DFT results

crystal, space group, functional, result, expt.
ramsdellite MnO2, Pnma, HSE06 hybrid DFT, theoretical band gap 3.07 eV, "MnO2 (β): band gap = 0.26 eV (thermal gap from intrinsic conduction, intrinsic conductivity vs temperature)"
Nb2Pb15Se3, P-6m2, r2SCAN meta-GGA, D_calc 10.27 g/cm3; energy relative to the most stable decomposition products 17 meV per atom; atomization energy per atom 3.38 eV/atom; electronic DOS g(E_F) 0.46 per eV per atom, -
Cl3CrNa, C2221, r2SCAN+U+rVV10, D_calc 2.57 g/cm3; energy relative to the most stable decomposition products 54 meV per atom, -
ThNiAl3, I4mm, r2SCAN meta-GGA, formation energy -0.61 eV/atom, -
Os9Zn2B8, R3m, DFT (PBE), average volume per atom 11.2 Å3/atom, -
Y2NiSi2, C2/m, r2SCAN meta-GGA, net magnetic moment μ 0.13 Bohr magnetons per atom, -
Ba2OTe, P4/nmm, DFT (PBE), average volume per atom 32.7 Å3/atom, "volume = 31.49 Å³/atom (200 K, diffraction)"
CsAlAsBr7, P3m1, r2SCAN+rVV10, net magnetic moment μ 0.00 Bohr magnetons per atom, -
NaZnN, P4/nmm, r2SCAN meta-GGA, formation energy -0.04 eV/atom, -
CrNaO4V, Imma, r2SCAN meta-GGA, formation energy -2.38 eV/atom, -
F7KRh, R3, r2SCAN meta-GGA, maximum on-site magnetic moment 1.12 μ_B; saturation magnetisation μ_0M_s 0.26 T; energy by which FM order is favored over the best competing order 4 meV per magnetic atom, -
K5Te3, I4/m, DFT (PBE), formation energy -0.97 eV/atom, -
CGa3Mo2Ta3, P63/mcm, DFT (PBE), D_calc 11.88 g/cm3; energy relative to the most stable decomposition products 0 meV per atom; atomization energy per atom 6.20 eV/atom; electronic DOS g(E_F) 0.55 per eV per atom, -
Ag4O7P2, Fmm2, r2SCAN meta-GGA, average volume per atom 14.8 Å3/atom, -
BiOSe, C2/m, r2SCAN+D4, D_calc 8.27 g/cm3; energy relative to the most stable decomposition products 42 meV per atom, -
CoNSr, Cmcm, r2SCAN meta-GGA, formation energy -0.56 eV/atom, -
CClLa2N3, Cmmm, the RPA on the volume (on PBEsol's orbitals), equilibrium volume V_0 within the random phase approximation (RPA) 18.07 Å3/atom, "volume = 18.23 Å³/atom (293 K, diffraction)"
MnO4ScTi, C2/m, r2SCAN+U+rVV10, theoretical band gap 1.18 eV, -
Ni3O12Sn3Sr2, C2, r2SCAN meta-GGA, average volume per atom 14.2 Å3/atom, -
KSiBO4, C2, DD-r2SCANH, theoretical band gap 9.08 eV, -
FFeO3V, Cc, r2SCAN+U, D_calc 4.54 g/cm3, "FFeO3V (rutile, P42/mnm): density = 4.65 g/cm³ (X-ray density, X-ray cell)"
Ga2Gd2Mg, P4/mbm, r2SCAN meta-GGA, theoretical band gap 0.00 eV, -
Ba2PtTe, R-3m, HSE06 hybrid DFT, theoretical smallest direct gap 1.73 eV, -
CoCrDy2O6, P21/c, r2SCAN meta-GGA, formation energy -2.94 eV/atom, -